Computed values

compound & symmetry & system & measured & theory & remark & result \\
\hline
fluorite MgF2 & Fm-3m & -3% uniaxial strain along [110], other dimensions held & unstrained MgF2 (P42/mnm): band gap 12.4 eV (reflectance) & PBE0@PBE & - & computed band gap 9.32 eV \\
Zn2SnGeO6 & C2/m, No. 12 & uniaxial strain ε = -1% along [001] & - & DFT (PBE) & - & electron effective mass 0.22 electron masses \\
ordered W0.5Mo0.5N & P-3m1, No. 164 & (0001) in-plane biaxial strain of -1.5% & - & DFT (PBE) & - & volume 10.0 Å³ per atom \\
Hf2N2O & Cc, No. 9 & - & - & DFT (PBE) & - & hole mass (harmonic mean over directions) 1.105 m_e \\
PbFeCO2 & P4/mmm, No. 123 & - & - & DFT (PBE) & - & volume 12.1 Å³ per atom \\
dicobalt germanide (Co2Ge) & Pnma, No. 62 & - & - & DFT (r2SCAN) & - & magnetic moment 0.58 μB per atom \\
TiRhAl2 & I4/mmm & on the lattice of TiCoAl2 & - & DFT (PBE) & - & density of states within about 0.2 eV of the Fermi level 0.765 states/eV per atom; mean Fermi velocity 2.415 10⁵ m/s; spin polarisation near the Fermi level 74.99 %; largest spin moment on one atom 0.833 μB \\
PbCrTe3 & - & atomically thin sheet & - & rSCAN & - & work function 4.98 eV \\
silicon dioxide (SiO2) & P6222, No. 180 & (10-10) in-plane biaxial strain of -1% & unstrained SiO2 (P6222): volume 13.23 Å³/atom (diffraction) & BKS (force field) & - & volume 13.7 Å³ per atom \\
TiVS4 & P-3m1, No. 164 & in the unit cell of TiSnS4 & - & r2SCAN+rVV10 & - & magnetic moment 0.17 μB per atom \\
Bi2InSbTe6 & - & sheet & - & HSE03 & doubtful & electron affinity 4.83 eV \\
TaWMo2Si8 & Pmmm, No. 47 & (100) in-plane biaxial strain of +0.75% & - & SCAN & - & density of states within about 0.4 eV of the Fermi level 0.200 states/eV per atom \\